compound, symmetry, system, experimental value, functional, remark, result
cubic NiGeC, F4̄3m, at the lattice parameters of NiSiC, -, MACE-MPA-0 (machine-learned potential), without LO-TO splitting, top zone-centre optical mode 315 cm⁻¹
monoclinic Na₃Li₃Cl₄I₂, P2/m, -, -, DFT (PBEsol), -, distance from chlorine to the closest atom in its first coordination shell 2.609 Å; longest Cl bond length in the first coordination shell 2.842 Å
Zn4GeBr4, P-43m, -, -, PET-OMat-S (machine-learned potential), -, lowest optical-branch frequency at the BZ center (negative for an imaginary mode) -114.3 cm⁻¹
tetragonal MgPbF₆, P4/mmm, -, -, DFT (PBE), -, electronic DOS in a window of about ±0.2 eV centered on the Fermi energy 0.335 states/eV per atom
CuZnSn2O6, R3, on the lattice of CdZnSn2O6, -, DFT (PBE), -, electronic DOS in a window of about ±0.2 eV centered on the Fermi energy 0.432 states/eV per atom; spin polarization near E_F -99.90 %; maximum spin magnetic moment on a single atom 0.604 μ_B
tetragonal ordered Zr₀.₅Ti₀.₅N, P4/mmm, -, -, DFT (PBE), -, Debye temperature from elastic constants 758.7 K
tetragonal Mn₆AlGe, P4/mmm, -, -, DFT (PBE), not the ground state, magnetic moment per atom 1.3 Bohr magnetons per atom
trigonal Sr₃GeS, P3m1, -, -, AM05, -, theoretical minimum direct energy gap 0.643 eV
Ho2Ni3B6, Cmmm, -, -, DFT (PBE), -, heat of formation -0.6 eV atom⁻¹
trigonal Ti₄Nb₂CN₅, P3̄m1, at the lattice parameters of Hf₄Nb₂CN₅, -, MS2, -, electronic DOS in a window of about ±0.4 eV centered on the Fermi energy 0.403 states/eV per atom
tetragonal CaCrP, I4₁md, -, -, DFT (PBE), -, magnetic moment per atom 0.0 Bohr magnetons per atom
cubic rhenium(VI) oxide, -, -, -, LAK, -, electronic DOS in a window of about ±0.2 eV centered on the Fermi energy 0.227 states/eV per atom; average band velocity magnitude at E_F 8.489 10⁵ m/s
tetragonal copper monoxide (CuO), P4₂/mmc, sheared by +3% between the [110] and [001] axes, -, DFT (PBEsol), -, lowest optical-branch frequency at the BZ center (negative for an imaginary mode) 171.4 cm⁻¹
cubic dilithium oxide (Li₂O), Pn3̄m, -, -, MACE-MPA-0 (machine-learned potential), -, lowest optical-branch frequency at the BZ center (negative for an imaginary mode) -46.73 cm⁻¹
monoclinic In₄Al₂P₃Sb₃, Cm, "(001) biaxial strain, ε = +3%", -, DFT (r2SCAN), doubtful: the gap is so narrow that the bands may be crossed or inverted, theoretical minimum direct energy gap 0.041 eV
NiAs-type PtSb, -, -, volume = 20.10 Å³/atom (diffraction), DFT (PBEsol), -, mean atomic volume 21 Å^3/atom
monoclinic Ga₆AlAs₆Sb, Cm, -, -, DFT (PBEsol), doubtful: the gap is so narrow that the bands may be inverted, electron band mass 0.03 m₀
orthorhombic ZrPtSi₄, Amm2, -, -, DFT (PBEsol), -, lattice parameter a 4.139 Å; b lattice parameter 3.554 Å; lattice constant c 12.41 Å; theoretical density 7.252 g/cc; average nearest-neighbor distance 2.616 Å; distance from zirconium to the closest atom in its first coordination shell 2.779 Å
Cs2CuAlI6, Fm-3m, -, -, DFT (PBE), -, mean atomic volume 38 Å^3/atom
orthorhombic GeSc₂Te₄, Fmmm, -, -, SevenNet-0 (machine-learned potential), -, mean atomic volume 29 Å^3/atom
SiGe5N8, Pm, -, -, DFT (PBE), -, theoretical band gap 2.6 eV
tetragonal Ba₂LaCu₂NbO₈, P4/mmm, -, -, DFT (PBE), doubtful: it includes the strain energy of another functional's geometry, heat of formation -2.4 eV atom⁻¹
calcite-type indium(III) borate, -, "(0001) biaxial strain, ε = -1.5%", "unstrained InBO3 (R-3c): volume = 10.36 Å³/atom (296 K, diffraction)", PET-MAD-S 1.6 (machine-learned potential), -, mean atomic volume 10 Å^3/atom
hexagonal AlBAs₂, P6̄m2, -, -, PBE+D3(BJ), -, theoretical density 3.729 g/cc; average nearest-neighbor distance 2.197 Å; lattice parameter a 3.805 Å; As-site bond length averaged over the 3 nearest neighbours 2.197 Å